Computed values

When NiAg2CuAl4 (P3m1, no. 156) is calculated with r2SCAN-L, the E_f is -0.1 eV/atom.
When TiNi5 (P63/mmc) is calculated with DFT (r2SCAN), the E_f is -0.2 eV/atom.
When TiRu (Imma, no. 74) is calculated with BEEF-vdW (remark: doubtful: it includes the strain energy of another functional's geometry), the E_f is -0.5 eV/atom. When TiRu (Pm-3m) is measured, the formation enthalpy is -154 kJ/mol (calorimetry).
When TaRuP (Pnma, no. 62) is calculated with DFT (r2SCAN), the E_f is -0.8 eV/atom.
When La5P4S (Immm, no. 71) is calculated with DFT (r2SCAN), the E_f is -2.0 eV/atom.
When CuCdGaS3 (Cc, no. 9) (ordered P1 structure with 71% unlike-atom pairs) is calculated with SevenNet-0 (machine-learned potential), the E_f is -0.6 eV/atom.
When V2CoSn (Immm) is calculated with PET-OMat-S (machine-learned potential), the E_f is -0.1 eV/atom.
When Pb3Ge2O7 (R-3c, no. 167) is calculated with DFT (PBEsol), the E_f is -1.5 eV/atom.
When CoAu2NiIn (P3m1) is calculated with DFT (PBEsol), the E_f is 0.3 eV/atom.
We ran DFT (LDA) on Hg3S2Se (P63mc) (remark: doubtful: it includes the strain energy of another functional's geometry) and found that its E_f is -0.2 eV/atom.
When CaLiBi (P63/mmc) is calculated with rMS-RPBEl, the E_f is -0.8 eV/atom.
We ran DFT (PBEsol) on CuCPS (R3m) (R3m order with 55% unlike pairs) and found that its E_f is 0.5 eV/atom.